| formula | symmetry | case | functional | remark | result | experimental value |
|---|---|---|---|---|---|---|
| tetragonal PTO | P4mm, No. 99 | ε_[001] = +0.5%, uniaxial | PBEsol | - | a 3.871 angstrom; c-axis length 4.227 angstrom; volumetric mass density 7.946 g/cc; mean NN distance 1.995 angstrom; min. Pb–1NN distance 2.493 angstrom; longest Pb bond length in the first coordination shell 2.786 angstrom | unstrained PbTiO3 (tetragonal perovskite, P4mm): a = 3.903, c = 4.144 Å (298 K), density = 7.97 g/cm³ |
| c-boron nitride | - | - | MACE-MPA-0 (machine-learned potential) | without LO-TO splitting | top zone-centre optical mode 966 cm⁻¹ | highest zone-centre phonon = 1056 cm⁻¹ (zinc blende (cubic), Raman scattering) |
| FeNa<sub>4</sub>O<sub>3</sub> | Cc, No. 9 | ε_[001] = -1%, uniaxial | PBEsol | - | volume per atom 14.7 Å³/atom | unstrained FeNa4O3 (Cc): volume = 14.99 Å³/atom (diffraction) |
| NbTa<sub>2</sub>Si<sub>6</sub> | C222, No. 21 | biaxially strained by -0.8% in the (100) plane | PET-OMat-S (machine-learned potential) | - | volume per atom 14.6 Å³/atom | - |
| Ga3AlAsSb3 | P3m1 | +2% biaxial strain in the (10-10) plane | PBEsol | - | electronic DOS in a window of about ±0.2 eV centered on the Fermi energy 0.035 states/eV per atom | - |
| ZnAl6SnN8 | Pm | -1.5% uniaxial strain along [010] | SevenNet-l3i5 (machine-learned potential) | - | volume per atom 11.3 Å³/atom | - |
| ReSSe | P-6m2, No. 187 | - | PBE+D3(BJ) | - | formation energy -0.25 eV atom⁻¹ | - |
| TaNbMoP3 | P3m1 | - | PET-OMat-S (machine-learned potential) | - | incompressibility 195 GPa | - |
| NiCoO<sub>2</sub> | P2/m, No. 10 | biaxially strained by -2.4% in the (001) plane | LDA | doubtful | electronic DOS in a window of about ±0.4 eV centered on the Fermi energy 0.975 states/eV per atom | - |
| pyrite-type ZnSe2 | Pa-3 | - | PBEsol | - | volume per atom 20.3 Å³/atom | - |
| ZnMgFeH6 | F-43m | - | GW (G₀W₀@PBE) | - | theoretical electronic band gap 2.77 eV | - |
| SnMg<sub>2</sub>SiN<sub>4</sub> | Pc, No. 7 | - | MACE-MPA-0 (machine-learned potential) | - | incompressibility 139 GPa | - |
| Co<sub>3</sub>Rh<sub>3</sub>Ru<sub>2</sub> | P3m1, No. 156 | +3% biaxial strain parallel to (0001), zero out-of-plane strain | PBEsol | - | magnetic moment per atom 0.81 μ_B/atom | - |
| SnMg<sub>2</sub>SiO<sub>6</sub> | R3, No. 146 | - | HSE06 | - | theoretical electronic band gap 5.46 eV | - |
| nickel disilicide | Fm-3m, No. 225 | - | PBE | - | incompressibility 143 GPa | - |
| HgZn<sub>3</sub>STe<sub>3</sub> | Pmm2, No. 25 | - | PBE | - | theoretical E<sub>g</sub> (direct) 0.637 eV | - |